Calculated properties

Sr2HfRuO6 (C2/m, no. 12), under biaxial strain of +1% in the (100) plane, other dimensions fixed
functional: PBE
magnetic moment: 0.20 μB/atom

A15 V3Ga
functional: PBEsol
magnetic moment: 0.15 μB/atom

BaMn2Bi2 (I4/mmm, no. 139), biaxially strained by +3.6% in the (100) plane
functional: r²SCAN
magnetic moment: 0.00 μB/atom

VHfNbO6 (Cm, no. 8)
functional: PBE
magnetic moment: 0.22 μB/atom

Cu2MnGeO4 (Pc)
functional: r²SCAN
magnetic moment: 0.00 μB/atom

VSSe (P-6m2, no. 187), cell parameters taken from NbSSe
functional: PBE
magnetic moment: 0.27 μB/atom

GdH3O3 (P63/m, no. 176), biaxially strained by -1% in the (0001) plane
functional: PBE
magnetic moment: 1.00 μB/atom
lab value: unstrained GdH3O3 (P63/m): saturation moment per atom = 0.9986 μB (powder, in a saturating field, 2 K, SQUID magnetisation)

fcc Co
functional: r²SCAN
magnetic moment: 1.87 μB/atom
lab value: saturation moment per atom = 1.7 μB (fcc, bulk phase value)

MgMnSe2 (P-4m2, no. 115)
functional: r²SCAN
magnetic moment: 0.00 μB/atom

HfMoTi2O8 (P422)
functional: PBEsol
magnetic moment: 0.17 μB/atom

La2TiFeO6 (Fm-3m, no. 225)
functional: PBE
magnetic moment: 0.40 μB/atom

Cs2Cu3VF12 (C2/m, no. 12)
functional: PBE+U
magnetic moment: 0.00 μB/atom